Calculated properties

Mg2BN2Br (space group C2/c) was studied in r2SCAN meta-GGA, where its mean atomic volume equals 15.4 Å^3/atom.
Within r2SCAN meta-GGA, HfRh2Co (space group P4/mmm) is found to have a mean atomic volume of 14.7 Å^3/atom.
ZnTe ((001) plane strained biaxially by -1.5%, remaining dimensions unchanged) was studied in DFT-LDA, where its total energy per atom referenced to zero strain equals 4.910 meV/atom and its average in-plane stress (σxx + σyy)/2 (tensile > 0) equals -1.998 GPa.
V2MoSi (space group P42/mmc) was studied in LDA (VWN), where its average DOS within approximately ±0.2 eV of the Fermi level equals 0.714 states/eV per atom.
Within HSE06 hybrid DFT, Sc2ZnIn (space group P4/mmm) is found to have a K0 of 76 GPa.
Within AM05, Ta2Ru (space group P-3m1) (remark: doubtful: it includes the strain energy of another functional's geometry) is found to have a formation enthalpy of -0.27 eV per atom.
wurtzite ZnS (space group P63mc) (-1.6% uniaxial strain along [11-20]) was studied in PET-OMAD-S (machine-learned potential), where its total energy per atom referenced to zero strain equals 1.524 meV/atom and its applied uniaxial stress (σ > 0 for tension) equals -1.592 GPa.
Within r2SCAN meta-GGA, CdZnS2 (space group Pmc21) is found to have a density of 4.499 g/cm^3, an average nearest-neighbour interatomic distance of 2.387 Å, a unit-cell edge length a of 3.951 Å, a b-axis lattice constant of 6.936 Å, a unit cell dimension c of 6.516 Å and an average S-site bond length (4 nearest neighbors) of 2.442 Å.
PbHgZn2S4 (space group R3m) was studied in HSE06 hybrid DFT, where its theoretical energy band gap equals 1.47 eV.
HfTaF6 (space group Fm-3m) was studied in SCAN (remark: doubtful: a missing or small moment may come from starting with too little spin, or none), where its average DOS within approximately ±0.2 eV of the Fermi level equals 1.070 states/eV per atom.
Within PET-MAD-S 1.6 (machine-learned potential), K2HgSiSe4 (space group I-42m) (ε_[001] = -2.4%, uniaxial) is found to have a total energy per atom referenced to zero strain of 3.518 meV/atom and an applied uniaxial stress (σ > 0 for tension) of -1.686 GPa.
SrPbSe2 (space group R-3m) (using the BaPbSe2 cell parameters) was studied in r2SCAN meta-GGA, where its average nearest-neighbour interatomic distance equals 3.207 Å and its average Sr-site bond length (6 nearest neighbors) equals 3.211 Å.
Within r2SCAN meta-GGA, BaScGaTe4 (space group P-42m) is found to have a lowest optical-branch frequency at the BZ center (negative for an imaginary mode) of 28.74 cm^-1, a relative permittivity εr (electronic contribution, averaged over directions) of 6.618, a zero-frequency electronic refractive index (directional average) of 2.572 and a ne − no of 0.291.
ZrPtNi4 (space group F-43m) was studied in r2SCAN meta-GGA, where its mean atomic volume equals 12.7 Å^3/atom.
Within SevenNet-0 (machine-learned potential), Ta4FeCo (space group I422) (+3% shear deformation between [110] and [001]) (remark: without LO-TO splitting) is found to have a highest-frequency Γ mode without LO–TO splitting of 239 cm^-1.
Sr2AlAsO6 (space group Fm-3m) (ε_[111] = +2%, uniaxial) was studied in AM05, where its theoretical energy band gap equals 1.29 eV.
Within r2SCAN+rVV10, Pb3HgTe4 (space group R3m) (remark: doubtful: it includes the strain energy of another functional's geometry) is found to have a formation enthalpy of -0.20 eV per atom.
Within DFT (PBEsol), SrZrO3 (space group P21/m) is found to have a relative permittivity εr (electronic contribution, averaged over directions) of 3.315 and a zero-frequency electronic refractive index (directional average) of 1.821.
Li2AgBiBr6 (space group R3) ((0001) in-plane biaxial strain of +3%) was studied in DFT (PBEsol), where its static k value equals 15.7.
MnRu3Sn8 (space group P422) was studied in MACE-MPA-0 (machine-learned potential), where its GH equals 48.19 GPa, its Hill-averaged Young's modulus equals 125.3 GPa, its largest normal-mode wavenumber at the simulation cell's Brillouin-zone center equals 183.3 cm^-1, its Poisson's ratio (Voigt–Reuss–Hill average) equals 0.300, its polycrystalline P-wave velocity equals 4.322 km s⁻¹ and its transverse acoustic velocity vT in polycrystalline form equals 2.311 km s⁻¹.
Within PET-MAD-S 1.6 (machine-learned potential), SrPbF4 (space group R-3m) is found to have an elastic stiffness coefficient c44 of 30.01 GPa, a Poisson's ratio (Voigt–Reuss–Hill average) of 0.323, a polycrystalline P-wave velocity of 4.323 km s⁻¹, a transverse acoustic velocity vT in polycrystalline form of 2.213 km s⁻¹ and an elastic-constant Debye temperature TD of 288.2 K.
Within r2SCAN meta-GGA, Ba2Sc2O5 (space group C2/m) (using the Ba2In2O5 cell parameters) is found to have a theoretical smallest valence-to-conduction band gap at the same k-point of 4.303 eV.
orthorhombic MgSiN2 ((100) plane strained biaxially by +2.25%, remaining dimensions unchanged) was studied in r2SCAN meta-GGA, where its theoretical smallest valence-to-conduction band gap at the same k-point equals 4.731 eV. Experimentally, MgSiN2 (Pna21) has a smallest direct gap of 6.35 eV (film, optical transmittance).
Within DFT (PBEsol), Sn3Ge3Se2Te4 (space group Cm) is found to have a mean interatomic distance between selenium and its 3 nearest neighbouring atoms of 2.860 Å.
MgGa4P4S (space group R3m) (on the lattice of CdGa4P4S) was studied in r2SCAN meta-GGA, where its average nearest-neighbour interatomic distance equals 2.374 Å and its average Mg-site bond length (4 nearest neighbors) equals 2.473 Å.
Within r2SCAN meta-GGA, Sr2Br3Cl (space group P-4m2) is found to have a hole effective mass mh* harmonically averaged over directions of 0.940 m_0, a GH of 10.70 GPa, a Hill-averaged Young's modulus of 28.92 GPa, a largest normal-mode wavenumber at the simulation cell's Brillouin-zone center of 153.9 cm^-1, a ΔH_mix relative to SrCl2 (Fm-3m) and SrBr2 (Fm-3m) of 11.26 meV/atom and a Poisson's ratio (Voigt–Reuss–Hill average) of 0.351.
Within DFT (PBEsol), ScAl3Ir4 (space group Im-3m) is found to have a mean atomic volume of 14.0 Å^3/atom.
AgIn5 (space group P4/mmm) was studied in DFT (PBEsol), where its K0 equals 50 GPa.
BaHBrCl (space group Pm) was studied in HSE06 hybrid DFT, where its theoretical energy band gap equals 6.33 eV.
Within HSE06 hybrid DFT, NbW2S4 (space group C2/m) is found to have a formation enthalpy of -0.70 eV per atom.
Sr3BeN2O (space group P4/mmm) was studied in DFT (PBEsol), where its elastic stiffness coefficient c13 equals 41.08 GPa, its elastic stiffness coefficient c33 equals 181.2 GPa, its elastic stiffness coefficient c44 equals 17.18 GPa, its Poisson's ratio (Voigt–Reuss–Hill average) equals 0.306, its polycrystalline P-wave velocity equals 5.411 km s⁻¹ and its transverse acoustic velocity vT in polycrystalline form equals 2.862 km s⁻¹.
Within HSE06+BSE, ilmenite-type LiNbO3 (space group R-3) ((0001) plane strained biaxially by +1%, remaining dimensions unchanged) is found to have an Eb^exc of the direct-exciton ground state of 1.016 eV, a lowest optically allowed excitonic transition energy of 4.478 eV and a BSE refractive index at 589 nm of 2.215. Experiment gives unstrained LiNbO3 (R3c) a refractive index of 2.2 (average index).